24R-SiC (R3m) (+0.75% uniaxial strain along [0001]) was studied in DFT-PBEsol, where its theoretical band-gap energy equals 1.63 eV. In the lab, unstrained SiC (24R, R3m) shows a band gap of 2.73 eV (indirect, exciton energy gap, free-exciton binding energy not added, low temperature, optical absorption and luminescence). Within DFT-PBEsol, monoclinic RuNiSi₄ (No. 12) is found to have a N(E) within ~0.4 eV of EF of 0.273 states/eV per atom. Within DFT-PBEsol, orthorhombic Ti₂MoN₃ (No. 71) is found to have an a-axis lattice constant of 2.961 angstrom, a b lattice parameter of 4.230 angstrom, a c-axis lattice parameter of 9.077 angstrom, a crystal density of 6.826 g/cm3 and an average distance from each atom to its closest neighbor of 2.090 angstrom. Within DFT-PBE, monoclinic Cu₂SnS₃ (No. 8) (atomic ordering with Cm symmetry) is found to have a cell volume per atom of 20.8 Å³/atom. Experiment gives Cu2SnS3 (Cc) a volume of 20.06 Å³/atom (293 K, diffraction). Within DFT-PBE, rhombohedral Ga₂TeS (No. 166) is found to have a N(E) within ~0.2 eV of EF of 0.463 states/eV per atom and an average band velocity magnitude at EF of 7.755 10⁵ m/s. cubic CuGaAl (No. 216) was studied in DFT-PBEsol, where its formation enthalpy equals -0.15 eV atom⁻¹. Within DFT (r2SCAN), In3Cu5O4 (C2) (+2% biaxial strain in the (001) plane) is found to have an a-axis lattice constant of 6.255 angstrom, a b lattice parameter of 7.496 angstrom, a c-axis lattice parameter of 8.609 angstrom, a crystal density of 6.019 g/cm3, an average distance from each atom to its closest neighbor of 1.952 angstrom and a shortest O–neighbor distance in the first coordination shell of 1.818 angstrom. PdIn (Pm-3m) (+2% biaxial strain in the (001) plane) was studied in DFT-PBE, where its crystal density equals 10.05 g/cm3, its average distance from each atom to its closest neighbor equals 2.876 angstrom, its shortest In–neighbor distance in the first coordination shell equals 2.876 angstrom, its longest center-to-vertex distance in the In coordination polyhedron equals 2.876 angstrom and its out-of-plane strain normal to (001) equals -2.686 %. Within MACE-MPA-0+D3(BJ) (machine-learned potential), orthorhombic Sc₃TaO₇ (No. 20) is found to have a cell volume per atom of 11.7 Å³/atom. Within DFT (r2SCAN), spinel Co₃S₄ (under uniaxial strain of +1.6% in the [001] direction) is found to have a cell volume per atom of 14.2 Å³/atom. Measurements on unstrained Co3S4 (Fd-3m) find a volume of 14.91 Å³/atom (diffraction). Within DFT-PBEsol, trigonal GaAl₂BN₄ (No. 156) (9 GPa) is found to have a cell volume per atom of 9.2 Å³/atom. Within DFT-PBEsol, Cd4HgS5 (Imm2) is found to have a harmonic average of the effective mass of holes over crystal directions of 0.212 m_e, a Voigt–Reuss–Hill shear modulus of 17.28 GPa and a Young's modulus (Voigt–Reuss–Hill average) of 47.38 GPa. orthorhombic Al₄TeSeP₂ (No. 42) (6 GPa) was studied in DFT (LDA), where its cell volume per atom equals 18.2 Å³/atom. Within DFT (LDA), tetragonal BiMnO₃ (No. 99) (remark: doubtful: it includes the strain energy of another functional's geometry) is found to have a formation enthalpy of -1.55 eV atom⁻¹. trigonal GaAlAs₂ (No. 156) was studied in GW (G0W0 from PBE), where its theoretical minimum vertical band gap equals 1.708 eV. cubic Mg₂Sn was studied in PET-OMAD-S (machine-learned potential), where its Voigt–Reuss–Hill shear modulus equals 21.65 GPa, its Young's modulus (Voigt–Reuss–Hill average) equals 55.63 GPa, its elastic stiffness constant C11 equals 66.40 GPa, its elastic stiffness constant C12 equals 31.42 GPa, its elastic stiffness constant C44 equals 24.96 GPa and its Poisson's ratio νH in the Hill approximation equals 0.285. As measured, it has a shear modulus of 34.2 GPa (Voigt average from measured stiffnesses), a C11 of 82.4 GPa (300 K), a C12 of 20.8 GPa (sound velocities) and a C44 of 36.6 GPa.